Ti2PtNiGe2 (R3m) was studied in HSE06, where its theoretical bandgap equals 1.14 eV. V6N (P-31m, no. 162) (at the lattice parameters of Mn6N) was studied in r2SCAN-L, where its average DOS within approximately ±0.2 eV of the Fermi level equals 1.243 states/eV per atom. Ba2Au3Ga (Pmm2, no. 25) was studied in r2SCAN+SOC, where its average volume per atom equals 28.0 A^3/atom. Within PBEsol, Rb2Li2ThO4 (C2/m) (+2.25% biaxial strain in the (010) plane) is found to have a static relative permittivity of 15.4. SnS2 (Pnnm, no. 58) was studied in PET-MAD-S 1.6 (machine-learned potential) (remark: without LO-TO splitting), where its ω_max(Γ) equals 473 1/cm. Measurements on SnS2 (P-3m1) find a highest zone-centre phonon of 339 cm⁻¹ (single crystal, room-temperature far-infrared reflectivity). Within rVV10, Sn5GeAs6 (Cm) is found to have a ΔHf of -0.04 eV per atom. Within DD-PBE0, ScIn2AlN4 (R-3m, no. 166) ((0001)-plane biaxial strain: +3.6%, cell clamped out of plane) is found to have a theoretical minimum direct band gap of 2.168 eV. Within WC, Ti3FeRh2 (P4/mmm, no. 123) is found to have a theoretical bandgap of 0.00 eV. Within HSE06, ZnGeAs2 (R3m) is found to have a theoretical bandgap of 0.00 eV. Measurements on ZnGeAs2 (I-42d) find a band gap of 1.15 eV. IrCuIn2 (Pmmm) was studied in PBEsol, where its Hill-averaged Poisson ratio equals 0.367, its polycrystalline longitudinal elastic wave velocity vl equals 4.050 km s⁻¹, its S-wave velocity of the polycrystalline material equals 1.854 km s⁻¹ and its θD from elastic constants equals 244.2 K. Within PET-OMAD-S (machine-learned potential), Ca6SeTe3S2 (C2, no. 5) is found to have a ΔHf of -1.87 eV per atom. Within LDA, SnPbGeTe3 (Cc, no. 9) (remark: doubtful: it includes the strain energy of another functional's geometry) is found to have a ΔHf of -0.22 eV per atom. GaAlAsSb (Pmm2, no. 25) ((001) biaxial strain, ε = -0.8%) was studied in r2SCAN, where its lattice constant a equals 4.151 angstrom, its unit-cell edge length b equals 4.156 angstrom, its lattice parameter c equals 5.958 angstrom, its calculated density equals 4.739 g cm⁻³, its average distance from each atom to its closest neighbor equals 2.522 angstrom and its shortest Sb nearest-neighbour distance equals 2.613 angstrom. GaBr2 (C2/m, no. 12) was studied in rVV10 (remark: doubtful: it relaxed to a cell whose proportions differ from the given one's by over 8%), where its average volume per atom equals 32.1 A^3/atom. Within PBEsol, CaAl2P2 (R-3m, no. 166) is found to have a G_Hill of 46.48 GPa, a polycrystalline Young's modulus (Hill) of 114.5 GPa, an elastic stiffness c11 of 146.4 GPa, an elastic stiffness c12 of 33.49 GPa, an elastic stiffness c13 of 37.94 GPa and an elastic stiffness c33 of 128.5 GPa. Within PBEsol, Cd2BrCl5 (C2, no. 5) is found to have a ΔHf of -0.85 eV per atom. Within r2SCAN, Y2In2Se3S3 (P1) is found to have a calculated density of 4.755 g cm⁻³, an average distance from each atom to its closest neighbor of 2.611 angstrom, a lattice constant a of 6.859 angstrom, a unit-cell edge length b of 6.952 angstrom, a lattice parameter c of 7.248 angstrom and a mean nearest-neighbour (NN) distance of selenium for a coordination number of 4 of 2.815 angstrom. Ta2Se (P4/nmm, no. 129) (uniaxially strained by +2.4% along [100]) was studied in optB88-vdW, where its average DOS within approximately ±0.2 eV of the Fermi level equals 0.612 states/eV per atom, its energy difference ΔE with respect to the unstrained lattice equals 5.574 meV atom⁻¹ and its stress along the uniaxial loading direction (positive for tension) equals 3.929 GPa. Hf3Zn2In (P4/mmm, no. 123) (uniaxially strained by +0.5% along [001]) was studied in OFR2, where its average DOS within approximately ±0.2 eV of the Fermi level equals 0.740 states/eV per atom. Al5N4As (Imm2, no. 44) was studied in HISS, where its average DOS within approximately ±0.2 eV of the Fermi level equals 0.083 states/eV per atom. VTi3 (Fm-3m, no. 225) was studied in vdW-DF2 (remark: doubtful), where its average volume per atom equals 17.0 A^3/atom. Mg2CdAu3Zn2 (Immm) was studied in PBEsol, where its bulk elastic modulus equals 91 GPa. Within r2SCAN+rVV10+SOC, CsHF2 (R-3m, no. 166) is found to have a ΔHf of -2.42 eV per atom. When CsHF2 (I4/mcm) is measured, the formation enthalpy is -904.2 kJ/mol (298 K). Within HSE06, RbCl3 (R-3m, no. 166) (remark: doubtful: two programs disagree under PBEsol) is found to have a lattice parameter c of 21.28 angstrom. AgAlSe2 (R-3m, no. 166) was studied in r2SCAN, where its ΔHf equals -0.62 eV per atom. Pd2Tl3 (P-3m1, no. 164) was studied in PBEsol, where its average volume per atom equals 21.5 A^3/atom. Within HSE06, BaSrZnSb2 (Cmc21, no. 36) is found to have a theoretical minimum direct band gap of 1.004 eV and a harmonic mean of the directional hole effective masses of 0.231 mₑ. Within HSE06, Be4TeSe3 (Amm2, no. 38) (remark: doubtful: it includes the strain energy of another functional's geometry) is found to have a mixing energy relative to BeSe and BeTe in the P42/mnm structure of 30.79 meV atom⁻¹. Li2TiCl6 (R-3, no. 148) (at the lattice parameters of Li2HfCl6) was studied in HSE06+D3, where its average distance from each atom to its closest neighbor equals 2.395 angstrom and its mean Ti-site bond distance (CN = 6) equals 2.344 angstrom. SrRu2GeAs (I4mm, no. 107) was studied in PET-OMat-S (machine-learned potential), where its average volume per atom equals 19.7 A^3/atom. Within SG4, Rh2PtIn (I4/mmm, no. 139) is found to have an average volume per atom of 15.2 A^3/atom. Within PBEsol, Zr3Rh2PdAl3 (P-62m, no. 189) is found to have a lattice constant a of 7.169 angstrom, a lattice parameter c of 3.433 angstrom, a calculated density of 7.246 g cm⁻³ and an average distance from each atom to its closest neighbor of 2.650 angstrom.